{"formula": "Pb2MnVO6", "sg": "Pmm2", "xc": "RPBE", "magnetic moment [μB/atom]": 0.36}
{"formula": "SnSrHf2O6", "sg": "P4/mmm", "case": "at p = 3 GPa", "xc": "HSE06@PBE", "theoretical E_g^dir [eV]": 4.251}
{"formula": "InGaN2", "sg": "P-4m2", "xc": "RPBE", "volume per atom [Å³ per atom]": 14.3}
{"formula": "MgZnTe2", "sg": "R3m", "case": "-1.5% uniaxial strain along [11-20]", "xc": "vdW-DF-cx", "volume per atom [Å³ per atom]": 31.7}
{"formula": "V3NiO4F4", "sg": "Ama2", "xc": "DFT (r2SCAN)", "largest local magnetic moment (spin contribution) [μ_B]": 1.830}
{"formula": "HfMoO5", "sg": "Pm", "case": "ε_biax = -1.5% in the (001) plane", "xc": "DFT (PBE)", "volume per atom [Å³ per atom]": 13.7}
{"formula": "In2NAs", "sg": "P-4m2", "xc": "DFT (PBE)", "theoretical band gap E_g [eV]": 0.00}
{"formula": "TiNbCu4Al2", "sg": "P4/mmm", "xc": "AM05", "electronic density of states near the Fermi level (within about 0.2 eV) [states/eV per atom]": 0.493}
{"formula": "Ge3CO8", "sg": "C2", "case": "on the lattice of Si3CO8", "xc": "DFT (PBEsol)", "isotropic shear modulus μ (Hill approximation) [GPa]": 31.83, "aggregate Young's modulus Y (VRH) [GPa]": 77.57}
{"formula": "Hg4S2SeTe", "sg": "P1", "case": "Cm order with 46% unlike pairs", "xc": "DFT (PBEsol)", "volume per atom [Å³ per atom]": 28.5}
{"formula": "AlB7N8", "sg": "Fmm2", "case": "at p = 1 GPa", "xc": "PBE+D3(BJ)", "volume per atom [Å³ per atom]": 9.2}
{"formula": "ordered Sn1.5Si1.5N4", "sg": "Pm", "xc": "DFT (LDA)", "theoretical E_g^dir [eV]": 1.670}
{"formula": "ordered Ga0.5Al1.5O3", "sg": "R-3", "case": "ordered R-3 structure with 50% unlike-atom pairs", "xc": "SevenNet-0+D3(BJ) (machine-learned potential)", "energy relative to the R3 ordering [meV/atom]": 2.600}
{"formula": "Ta7W", "sg": "Im-3m", "xc": "MACE-MPA-0 (machine-learned potential)", "B_0 [GPa]": 223}
{"formula": "Zn4S3Se", "sg": "Pm", "xc": "DFT (r2SCAN)", "volume per atom [Å³ per atom]": 20.3}
{"formula": "Cs2PtC2", "sg": "P-3m1", "xc": "MACE-MPA-0 (machine-learned potential)", "E_f [eV per atom]": -0.13}
{"formula": "R8 Si", "sg": "R-3", "xc": "DFT (PBE)", "remark": "doubtful", "Θ_D (elastic) [K]": 609.7, "observed": "Si (Fd-3m): Debye temperature = 645 K (compiled low-temperature limit)"}
{"formula": "Rb2SnGeBr6", "sg": "P4/mmm", "xc": "hybrid DFT (HSE06)", "theoretical band gap E_g [eV]": 0.34}
{"formula": "Ag3Fe2CoO6", "sg": "C2/m", "xc": "PBE+U", "volume per atom [Å³ per atom]": 12.3}
{"formula": "HfMoN2", "sg": "P-6m2", "xc": "DFT (PBE)", "remark": "doubtful", "avg. Fermi velocity v_F [10⁵ m/s]": 2.793}
{"formula": "InLi3O2", "sg": "Cmme", "xc": "revPBE+D3(BJ)", "volume per atom [Å³ per atom]": 13.9}
{"formula": "TiGe2N4", "sg": "R3m", "xc": "WC", "volume per atom [Å³ per atom]": 10.6}
{"formula": "AuCuPd", "sg": "P2/m", "xc": "DFT (PBEsol)", "a-axis lattice constant [Å]": 4.561, "b-axis lattice constant [Å]": 2.899, "unit-cell parameter c [Å]": 6.613, "calculated density [g/cm³]": 14.04, "average nearest-neighbor distance [Å]": 2.593, "β (conventional cell) [deg]": 97.11}
{"formula": "cubic perovskite STO", "case": "ε_biax = +2% in the (001) plane", "xc": "PBEsol+SOC", "theoretical E_g^dir [eV]": 2.122, "observed": "unstrained SrTiO3 (perovskite, Pm-3m): smallest direct gap = 3.75 eV (ellipsometry)"}